| Formula | Space group | System | Theory | Result | expt. |
|---|---|---|---|---|---|
| cubic Al2Ir | Fm-3m | -1% uniaxial strain parallel to [111] | r2SCAN meta-GGA | unit cell dimension a 5.845 Å; D_calc 8.191 g/cm^3; ⟨d_NN⟩ 2.521 Å; minimum first-shell coordination distance d_min of Al 2.521 Å; largest Al–ligand distance in the first coordination shell 2.534 Å; mean strain normal to the load axis 0.344 % | - |
| Pb4Zn2Se3Te3 | C2/m | at 4.5 GPa | r2SCAN meta-GGA | unit cell dimension a 18.28 Å; lattice parameter b 4.162 Å; lattice constant c 8.514 Å; D_calc 8.284 g/cm^3; ⟨d_NN⟩ 2.847 Å; minimum first-shell coordination distance d_min of Pb 2.933 Å | - |
| hexagonal AlFe6Ge | P-6m2 | spin-paired calculation | DFT (PBEsol) | unit cell dimension a 4.992 Å; lattice constant c 3.984 Å; D_calc 8.395 g/cm^3; ⟨d_NN⟩ 2.456 Å | - |
| orthorhombic Ni4RhFe | Amm2 | - | r2SCAN meta-GGA | unit cell dimension a 4.093 Å; lattice parameter b 7.590 Å; lattice constant c 4.402 Å; D_calc 9.557 g/cm^3; ⟨d_NN⟩ 2.496 Å | - |
| tetragonal Ga4CuIr3La2 | P-4m2 | - | r2SCAN meta-GGA | unit cell dimension a 4.246 Å; lattice constant c 10.45 Å; D_calc 10.55 g/cm^3; ⟨d_NN⟩ 2.657 Å; minimum first-shell coordination distance d_min of La 3.237 Å; largest La–ligand distance in the first coordination shell 3.368 Å | - |
| rhombohedral Pt | R-3m | - | r2SCAN meta-GGA | unit cell dimension a 2.748 Å; lattice constant c 21.15 Å; D_calc 21.08 g/cm^3; ⟨d_NN⟩ 2.748 Å | Pt (native platinum, Fm-3m): density = 21.45 g/cm³ |
| monoclinic Sn3SSe5 | Cm | - | r²SCAN+D3(BJ) | unit cell dimension a 14.01 Å; lattice parameter b 3.799 Å; lattice constant c 9.037 Å; D_calc 5.607 g/cm^3; ⟨d_NN⟩ 2.666 Å; conventional-cell β 105.3 ° | - |
| tetragonal SnCo2Zr2 | P4/mbm | +1.5% uniaxial strain parallel to [001] | r2SCAN meta-GGA | unit cell dimension a 7.117 Å; lattice constant c 3.323 Å; D_calc 8.268 g/cm^3; ⟨d_NN⟩ 2.646 Å; minimum first-shell coordination distance d_min of Zr 2.641 Å; largest Zr–ligand distance in the first coordination shell 2.698 Å | - |
| rhombohedral Pt3Sc2Mg2 | R-3m | - | r2SCAN meta-GGA | unit cell dimension a 4.578 Å; lattice constant c 21.45 Å; D_calc 9.259 g/cm^3; ⟨d_NN⟩ 2.699 Å | - |
| MgPbSSe | R3m | - | DFT (PBEsol) | unit cell dimension a 3.984 Å; lattice constant c 19.99 Å; D_calc 6.210 g/cm^3; ⟨d_NN⟩ 2.760 Å | - |
| monoclinic Sn2Pd7InAu2 | Cm | at p = 20 GPa | r2SCAN meta-GGA | unit cell dimension a 5.740 Å; lattice parameter b 8.885 Å; lattice constant c 7.242 Å; D_calc 13.67 g/cm^3; ⟨d_NN⟩ 2.696 Å; minimum first-shell coordination distance d_min of In 2.669 Å | - |
| trigonal ordered SnS1.25Se0.5Te0.25 | P3m1 | - | r²SCAN+D3(BJ) | unit cell dimension a 3.751 Å; lattice constant c 24.51 Å; D_calc 5.121 g/cm^3; ⟨d_NN⟩ 2.637 Å; minimum first-shell coordination distance d_min of Sn 2.594 Å; largest Sn–ligand distance in the first coordination shell 2.883 Å | - |
| HfTi2VO8 | C222 | - | r2SCAN meta-GGA | unit cell dimension a 5.425 Å; lattice parameter b 9.700 Å; lattice constant c 5.428 Å; D_calc 5.270 g/cm^3; ⟨d_NN⟩ 1.947 Å; minimum first-shell coordination distance d_min of V 1.915 Å | - |
| Ca2Ag7AuP4 | Pm | +1.2% biaxial strain in the (001) plane | r2SCAN meta-GGA | unit cell dimension a 7.977 Å; lattice parameter b 4.210 Å; lattice constant c 7.890 Å; D_calc 7.245 g/cm^3; ⟨d_NN⟩ 2.603 Å; minimum first-shell coordination distance d_min of P 2.454 Å | - |
| monoclinic MoV2Ge2Si4 | C2 | at p = 6 GPa | r2SCAN meta-GGA | unit cell dimension a 4.594 Å; lattice parameter b 7.956 Å; lattice constant c 6.404 Å; D_calc 6.462 g/cm^3; ⟨d_NN⟩ 2.494 Å; mean distance between the vanadium site and the 10 closest atoms 2.595 Å | - |
| Ir2AgPt3Ni2Al8 | Amm2 | - | r2SCAN meta-GGA | unit cell dimension a 5.884 Å; lattice parameter b 5.874 Å; lattice constant c 12.72 Å; D_calc 10.65 g/cm^3; ⟨d_NN⟩ 2.542 Å | - |
| tetragonal Ga2ZnIr2Co2Fe | P4mm | - | r2SCAN meta-GGA | unit cell dimension a 4.164 Å; lattice constant c 5.819 Å; D_calc 12.56 g/cm^3; ⟨d_NN⟩ 2.496 Å | - |
| monoclinic C5H10N2O5 | C2/c | at p = 0.5 GPa | rVV10 | unit cell dimension a 18.83 Å; lattice parameter b 6.414 Å; lattice constant c 6.126 Å; D_calc 1.599 g/cm^3; ⟨d_NN⟩ 1.109 Å; minimum first-shell coordination distance d_min of N 1.021 Å | C5H10N2O5 (C2/c): a = 18.725, b = 6.512, c = 6.421 Å (150 K, X-ray diffraction, on the paper's own axes) |
| monoclinic TaLaBa2O6 | P21/c | under biaxial strain of +1.2% in the (010) plane | HSE06 hybrid DFT | unit cell dimension a 6.209 Å; lattice parameter b 6.025 Å; lattice constant c 10.65 Å; D_calc 7.039 g/cm^3; ⟨d_NN⟩ 2.187 Å; minimum first-shell coordination distance d_min of La 2.379 Å | - |
| triclinic Mo4TaSe10 | P1 | at p = 1.5 GPa | r²SCAN+D3(BJ) | unit cell dimension a 5.766 Å; lattice parameter b 6.526 Å; lattice constant c 8.806 Å; D_calc 7.518 g/cm^3; ⟨d_NN⟩ 2.522 Å; minimum first-shell coordination distance d_min of Ta 2.549 Å | - |
| tetragonal PtMoHf2 | P4/mmm | - | r2SCAN meta-GGA | unit cell dimension a 3.338 Å; lattice constant c 6.473 Å; D_calc 14.92 g/cm^3; ⟨d_NN⟩ 2.852 Å | - |
| tetragonal CoRh5 | P4/mmm | -3% uniaxial strain parallel to [001] | DFT (PBEsol) | unit cell dimension a 2.688 Å; lattice constant c 10.73 Å; D_calc 12.29 g/cm^3; ⟨d_NN⟩ 2.587 Å; minimum first-shell coordination distance d_min of Co 2.527 Å; largest Co–ligand distance in the first coordination shell 2.688 Å | - |
| rhombohedral CuRhMg2O6 | R3 | - | r2SCAN meta-GGA | unit cell dimension a 5.057 Å; lattice constant c 13.44 Å; D_calc 5.207 g/cm^3; ⟨d_NN⟩ 1.950 Å; minimum first-shell coordination distance d_min of Rh 1.929 Å; largest Rh–ligand distance in the first coordination shell 2.010 Å | - |
| In2Ga2PSb3 | P3m1 | - | r2SCAN meta-GGA | unit cell dimension a 4.361 Å; lattice constant c 14.46 Å; D_calc 5.334 g/cm^3; ⟨d_NN⟩ 2.652 Å; minimum first-shell coordination distance d_min of P 2.561 Å; largest P–ligand distance in the first coordination shell 2.596 Å | - |